First-principles data

[PBE+D3(BJ)] LiF2H [No. 166], -1% (0001) biaxial strain: V/N = 8.4 Å3/atom
[r2SCAN] MnGeO3 (manganese metagermanate) [No. 161], under an applied pressure of 2.5 GPa (remark: not the ground state): V/N = 9.8 Å3/atom; vs measured: MnGeO3 (Pbca) at ambient pressure: volume = 12.07 Å³/atom (diffraction)
[PET-OMat-S (machine-learned potential)] YInZr2N4 [Cmmm]: Hill-averaged shear modulus G_H = 103.1 GPa, Young's modulus E in the Hill approximation = 261.9 GPa
[PBE] LuTaO4 (lutetium tantalate) [No. 115], under an applied pressure of 3 GPa: lattice parameter a = 3.550 Å, c-axis lattice parameter = 5.280 Å, ρ = 10.48 g/cm3, mean nearest-neighbor separation = 2.075 Å, shortest bond length from Lu to its first coordination sphere = 2.133 Å, largest Lu–ligand distance in the first coordination shell = 2.133 Å; vs measured: LuTaO4 (phase not stated) at ambient pressure: density = 9.75 g/cm³
[PBEsol] Ta2As3 [C2/m]: formation energy from the elements = -0.39 eV/atom
[MACE-MPA-0 (machine-learned potential)] Pb4SnTe5 [No. 12], +0.5% (100) biaxial strain: V/N = 35.1 Å3/atom
[HSE06@PBE] Zn5HgS6 [P3m1], on the lattice of Cd5HgS6: calculated band gap E_g = 1.49 eV
[LDA] PI3 [P63]: elastic constant C13 = 16.06 GPa, elastic constant C33 = 34.65 GPa, elastic constant C44 = 15.72 GPa, Poisson's ratio (Hill) = 0.251